Calculated properties

Y4Ti3SnO14 in R-3m, No. 166, +1.5% shear strain between [1-100] and [11-20] by GGA-PBEsol -> strain energy 0.907 meV/atom, tangential stress 1.623 GPa
In2AlAs3 in P3m1, No. 156, on the lattice of In2AlP3 by HSE -> theoretical direct gap E_g,dir 1.494 eV
TaNbO5 in P21/m, No. 11, -3.6% uniaxial strain along [010], other dimensions held by HSE06@PBE -> theoretical energy gap 4.25 eV
CoMn2O4 in Fd-3m by GGA-PBEsol (remark: not the ground state; doubtful) -> formation enthalpy -1.42 eV atom⁻¹
CePtSi2 in Cmcm, No. 63, -0.5% biaxial strain in the (100) plane by GGA-PBE -> length of lattice vector a 4.292 angstrom, lattice parameter b 16.64 angstrom, unit cell dimension c 4.224 angstrom, volumetric mass density 8.615 g cm⁻³, avg. NN distance r_NN 2.594 angstrom, shortest center-to-vertex distance in the Si coordination polyhedron 2.403 angstrom; vs experimental value: CePtSi2 (Cmcm): a = 4.288, b = 16.718, c = 4.238 Å (diffraction, on the paper's own axes)
Sr2TiMnO6 in Fm-3m, No. 225 by r²SCAN (remark: not the ground state) -> theoretical energy gap 1.65 eV
Mn3NiN in Pm-3m, No. 221, +1.5% uniaxial strain along [001] by GGA-PBEsol -> mean atomic volume 10.5 Å3/atom; vs experimental value: unstrained Mn3NiN (Pm-3m): volume = 11.74 Å³/atom (diffraction)
InGaNAs in Cm, No. 8 by r2SCAN+D3(BJ) -> theoretical energy gap 0.00 eV
3R-MoSSe in R3m, No. 160 by optB88-vdW -> theoretical direct gap E_g,dir 1.506 eV
ordered Si2.5Ge0.5C2 in I-4, No. 82, -0.5% biaxial strain in the (001) plane by PET-OMAD-S+D3(BJ) (machine-learned potential) -> mean atomic volume 11.7 Å3/atom
YInN2 in C2/m, No. 12, R-3m order by GGA-PBEsol -> mean atomic volume 13.4 Å3/atom
wurtzite AlN in P63mc, No. 186, -0.5% biaxial strain in the (0001) plane by GGA-PBEsol -> mean atomic volume 10.4 Å3/atom; vs experimental value: unstrained AlN (P63mc): volume = 10.43 Å³/atom (diffraction)
LaN in Fm-3m, No. 225, on the lattice of TmN by GGA-PBE -> polycrystalline Poisson's ratio ν (Hill average) 0.389, speed of sound (longitudinal, polycrystalline) 6.564 km s⁻¹, aggregate shear-wave velocity V_S 2.796 km s⁻¹, θ_D^el 390.0 K; vs experimental value: unstrained LaN (B1, Fm-3m): Debye temperature = 300 K (calorimetric, computed per mole of metal atoms, not per mole of all atoms, low-temperature specific heat)
MgCd2ZnTe4 in Cm, +1% uniaxial strain along [001], other dimensions held by GGA-PBE -> hole eff. mass (directional harmonic avg.) 0.208 m0, strain energy 0.498 meV/atom, axial stress under uniaxial loading (tensile positive) 0.589 GPa
zinc-blende InP, -2% biaxial strain in the (001) plane by GFN1-xTB (tight binding) -> lowest zone-center optical phonon frequency (negative if imaginary) 340.2 cm⁻¹
Co in Fd-3m, No. 227 by LDA (remark: doubtful) -> DOS within ~0.2 eV of E_F 1.565 states/eV per atom, spin polarisation in the vicinity of the Fermi level -58.92 %, shear modulus (VRH average) 87.33 GPa, Young's modulus E in the Hill approximation 231.6 GPa, polycrystalline Poisson's ratio ν (Hill average) 0.326, speed of sound (longitudinal, polycrystalline) 6.019 km s⁻¹; vs experimental value: Co (P63/mmc): shear modulus = 76.5 GPa, Poisson's ratio = 0.3, longitudinal speed of sound = 5.73 km/s (polycrystal); Co (hcp, P63/mmc): Young's modulus = 207 GPa (average)